crystal	space group	system	theory	remark	result	lab value
AuB3As3	Pm	-	PET-MAD-S 1.6 (machine-learned potential)	-	cell volume per atom 18 Å3/atom	-
gallium monophosphide (GaP)	R-3m, No. 166	-	PET-MAD-S 1.6 (machine-learned potential)	-	transverse elastic wave velocity in the polycrystal 3.507 km/s; elastic-constant Debye temperature T_D 424.2 K	GaP (F-43m): transverse speed of sound = 3.75 km/s; GaP (cubic, F-43m): Debye temperature = 445 K (300 K)
TiSn2S6	P-3m1	on the lattice of TiSn2Se6	hybrid DFT (HSE06)	-	calculated energy band gap 1.3 eV	-
VNaP2S7	C2, No. 5	-	PET-OMat-S (machine-learned potential)	-	cell volume per atom 26 Å3/atom	-
ScB3N4	Pmm2, No. 25	-	rev-vdW-DF2	-	electronic density of states near the Fermi level (within about 0.2 eV) 0.177 states/eV per atom	-
rhombohedral RbGeI3	R3m	-	rSCAN	doubtful: the k-mesh, or the interpolation on it, may be too coarse	calculated min. direct gap 0.512 eV	-
gaspéite (nickelous carbonate)	-	AFM, alternating (10-10) planes	WC	-	calculated energy band gap 1.0 eV	-
Sr2RbAsI2	P-6m2, No. 187	-	DFT (PBEsol)	-	lowest zone-center optical phonon frequency (negative if imaginary) 42.23 cm-1	-
ordered In0.5Ga0.25Al0.25P	Cm, No. 8	-	DFT (PBEsol)	doubtful: it includes the strain energy of another functional's geometry	formation energy -0.3 eV/atom	-
PbSi5C5Sn	P3m1	-	DFT (PBEsol)	doubtful	electronic density of states near the Fermi level (within about 0.4 eV) 0.146 states/eV per atom	-
SnAgCoMn	F-43m, No. 216	under uniaxial strain of +1.6% in the [111] direction	SevenNet-l3i5 (machine-learned potential)	-	cell volume per atom 16 Å3/atom	-
NaScSe2O6	Pnma	+6.75% shear strain between [010] and [100]	DFT (r2SCAN)	-	nearest-neighbor distance averaged over all atoms 1.812 Å; shortest Se–neighbor distance in the first coordination shell 1.698 Å; maximum first-shell Se–neighbour separation r_max 1.719 Å	-
alpha-quartz silicon(IV) oxide	P3221, No. 154	-	non-SCC DFTB (tight binding)	-	energy per atom referenced to the I-42d structure -1.14 meV per atom	-
Ge2Si4C	Cm, No. 8	-	PET-OMAD-S (machine-learned potential)	without LO-TO splitting	maximum zone-center phonon frequency (no LO-TO splitting) 709 cm-1	-
BaCaHg2O4	P4/mmm	-	DFT (r2SCAN)	-	calculated energy band gap 0.0 eV	-
2H graphite (carbon)	-	+3% isotropic strain within the (0001) plane	GFN1-xTB (tight binding)	-	cell volume per atom 9 Å3/atom	unstrained C (P63/mmc): volume = 8.82 Å³/atom (diffraction)
ordered Sn0.5Si1.5GeC	Pmm2, No. 25	+1.2% isotropic strain within the (100) plane	DFT (PBEsol)	-	length of lattice vector a 3.747 Å; cell parameter along the b axis 6.531 Å; c lattice constant 5.410 Å; mass density 4.668 g/cm3; nearest-neighbor distance averaged over all atoms 2.086 Å; shortest C–neighbor distance in the first coordination shell 1.916 Å	-
TaWMo	Fmm2	-3% biaxial strain in the (001) plane	MACE-MPA-0 (machine-learned potential)	-	cell volume per atom 16 Å3/atom	-
wurtzite Si0.5Ge0.5	P63mc, No. 186	-	DFT (PBEsol)	-	compression modulus 82 GPa	-
GaIn2As3	Imm2, No. 44	-1% isotropic strain within the (001) plane	DFT (PBE)	-	lowest zone-center optical phonon frequency (negative if imaginary) 51.28 cm-1	-
SrLi4Se2Cl2	P4/mmm, No. 123	-	DFT (PBEsol)	-	mass density 2.722 g/cm3; nearest-neighbor distance averaged over all atoms 2.565 Å; length of lattice vector a 4.355 Å; c lattice constant 11.07 Å; average Cl-site bond length (first coordination sphere) 2.824 Å	-
Co3Fe	P4/mmm, No. 123	-	SCAN	-	formation energy -0.1 eV/atom	-
GaIn2YO6	R3, No. 146	-	DFT (PBE)	-	cell volume per atom 13 Å3/atom	-
InGaPBi	P3m1	-	MACE-MPA-0 (machine-learned potential)	without LO-TO splitting	maximum zone-center phonon frequency (no LO-TO splitting) 283 cm-1	-